First-principles data

Calculations on monoclinic ordered As2Te1.5S1.5 in No. 4 with r2SCAN+rVV10 yield a volume of 27.2 Å³ per atom.

With r2SCAN+rVV10, we obtain for orthorhombic CsTlSn2Te4 (cesium thallium tin telluride) in No. 23 a volume of 36.9 Å³ per atom.

Calculations on monoclinic Pb2CdO2I2 in No. 12 with rev-vdW-DF2 yield a volume of 25.8 Å³ per atom.

With DFT-r2SCAN, we obtain for monoclinic K2In2SiS4 in No. 4 a volume of 29.1 Å³ per atom.

Calculations on monoclinic KLiSeO3 in No. 9 with DFT (LDA) yield a volume of 15.8 Å³ per atom.

With DFT-r2SCAN, we obtain for tetragonal intermetallic Sc2PtAu in No. 123 a volume of 18.5 Å³ per atom.

Calculations on orthorhombic BaZnH (barium zinc hydride) in No. 63 with r2SCAN+rVV10 yield a volume of 25.2 Å³ per atom.

Calculations on orthorhombic intermetallic LiAu2 in No. 71 with DFT-r2SCAN yield a volume of 16.2 Å³ per atom.

Calculations on monoclinic Li2MoF5 (lithium molybdenum fluoride) in No. 12 with DFT-r2SCAN yield a volume of 12.2 Å³ per atom.

Calculations on LiYSe2 in P3m1 with r2SCAN+rVV10 yield a volume of 23.7 Å³ per atom.

Calculations on Mo2ReP3 in P-62m with DFT-r2SCAN yield a volume of 14.3 Å³ per atom.

Calculations on orthorhombic PdPt3S4 (palladium platinum sulfide) in No. 47 with DFT-r2SCAN yield a volume of 18.7 Å³ per atom.

Calculations on ScGaCl4 in P2/c with r2SCAN+D4 yield a volume of 26.9 Å³ per atom.

With DFT-PBEsol, we obtain for Sr3Tl13 in Im-3m a volume of 28.9 Å³ per atom.

With DFT-r2SCAN, we obtain for orthorhombic hydrogen chloride a volume of 20.0 Å³ per atom. When HCl (Cmc21) is measured, the volume is 19.77 Å³/atom (diffraction).

With r2SCAN+rVV10, we obtain for orthorhombic thallium magnesium trichloride (TlMgCl3) in No. 62 a volume of 24.1 Å³ per atom.

Calculations on orthorhombic MgPtSi (magnesium platinum silicide) in No. 62 with DFT-r2SCAN yield a volume of 16.0 Å³ per atom.

Calculations on tetragonal ordered Mg0.5Hg0.5Se in No. 122 with DFT-r2SCAN yield a volume of 27.8 Å³ per atom.

Calculations on monoclinic zinc carbodiimide (ZnCN2) in No. 15 with r2SCAN+D4 yield a volume of 12.5 Å³ per atom. Experimentally, ZnCN2 (I-42d) has a volume of 13.16 Å³/atom (293 K, diffraction).

With r2SCAN+rVV10, we obtain for Hg4TaCl6 in C2/m a volume of 24.8 Å³ per atom.

Calculations on trigonal BaPb2S3 (barium lead sulfide) in No. 164 with r2SCAN+rVV10 yield a volume of 28.3 Å³ per atom.

With PBE0, we obtain for cubic lithium aluminum tetrafluoride (LiAlF4) in No. 216 a volume of 22.6 Å³ per atom.

With r2SCAN+rVV10, we obtain for SbI3Br2Cl6 in P-1 a volume of 32.7 Å³ per atom.

Calculations on Y2Mg3P4 in P63mc with DFT-r2SCAN yield a volume of 22.3 Å³ per atom.